First-principles data

crystal; symmetry; system; expt.; functional; remark; calculated smallest direct gap [eV]
CaHgGeSe3; P-6; -; -; r2SCAN; -; 1.540
boron antimonide; #216; -; -; GW (G0W0 from PBE); -; 3.179
SrBaF₂Cl₂; #166; -; -; PBE; -; 3.945
In5AlP6; Pm; -0.5% biaxial strain in the (001) plane; -; LDA; -; 0.541
Al₂AsBi; #156; constrained to the Al₂AsSb lattice; -; HSE06; -; 0.280
Ga₃InO₆; #146; +2.4% (0001) biaxial strain; In0.5Ga1.5O3 (alloy, monoclinic beta-Ga2O3 type (dominant), C2/m): band gap = 4.55 eV (film); PBE; -; 1.981
β-NaS; P63/mmc; +3% biaxial strain in the (11-20) plane; -; HSE06@PBE; -; 2.174
MgS; P63mc; +1% biaxial strain in the (0001) plane; -; PBEsol; -; 3.187
Al₃P₂As; #156; uniaxial [0001] strain of -0.5%; -; PBEsol; -; 2.332
cubic titania; #225; -; TiO2 (anatase, I41/amd): smallest direct gap = 3.5 eV; LDA; -; 1.790
Sc₄BN₅; #12; -; -; HSE03; -; 1.766
tetragonal strontium hafnate; -; +1.5% (001) biaxial strain; SrHfO3 (Pnma): band gap = 6.1 eV (film, spectroscopic ellipsometry); HSE06@PBE; -; 5.805
yttrium tantalate; #4; -1% (010) biaxial strain; unstrained YTaO4 (C2/c): optical gap = 5.0 eV (single crystal, absorption edge from Tauc plots of polarized transmittance); PBEsol; -; 3.151
GeBi₂Sb₂Te₇; #164; uniaxial [112̄0] strain of -1.5%; -; HSE06@PBE; doubtful: the step to a band edge, which was taken from another method's bands, may not hold here; 0.399
scandia; #160; -; Sc2O3 (Ia-3): band gap = 6.0 eV (approximate); HSEsol; -; 5.230
PbF2; Fm-3m; +2.4% biaxial strain in the (001) plane; unstrained PbF2 (Fm-3m): band gap = 5.84 eV (298 K, reflectance); vdW-DF; -; 4.552
SnTi₂PbO₆; #123; under 6 GPa pressure; -; PBE; -; 1.250
Al₂GaN₃; #156; +1% (112̄0) biaxial strain; Al2GaN3 (alloy, P63mc): band gap = 4.87 eV (film, optical transmittance and reflectance); LAK; -; 3.748
CsGeBr₂I; #38; -; -; HSE06@PBE; -; 1.307
BaHfN2; R3m; +2.4% biaxial strain in the (0001) plane; unstrained BaHfN2 (P4/nmm): smallest direct gap = 2.18 eV (298 K, diffuse reflectance); HSE06@PBE; -; 3.253
LiSbS₂; #166; uniaxial [112̄0] strain of +2%; -; PBE0@PBE; -; 1.981
zinc-blende ZnS; -; under 6 GPa pressure; ZnS (sphalerite, F-43m) at ambient pressure: band gap = 3.6 eV; PBEsol; -; 2.377
InScN₂; #123; -; -; GW (G0W0 from PBE); -; 1.229
SZO; #221; constrained to the SrTiO₃ lattice; -; GW (G0W0 from PBE); -; 5.231
h-BN; P63/mmc; +1.6% uniaxial strain along [1-100]; BN (hexagonal (h-BN), P63/mmc): smallest direct gap = 6.45 eV (film, doped, 300 K, photocurrent excitation spectroscopy); PW91; -; 3.485
GaInBi₂O₆; #187; -; -; HSE06@PBE; -; 3.065
GaAlIn₂O₆; #8; +1.6% (001) biaxial strain; -; PBEsol; -; 1.744
SnHfO₄; #115; -; -; r2SCAN; -; 2.647
Hf₂SrBaO₆; #25; +2% (100) biaxial strain; -; PBE+rVV10L; -; 3.875
rhombohedral potassium niobium oxide; -; -; -; GW (G0W0 from LDA); -; 4.943
SnTiBa₂O₆; #123; -1.6% (100) biaxial strain; -; PBEsol; -; 2.036
germanium monoselenide; -; two-dimensional (2D) nanosheet; -; PBE; -; 1.136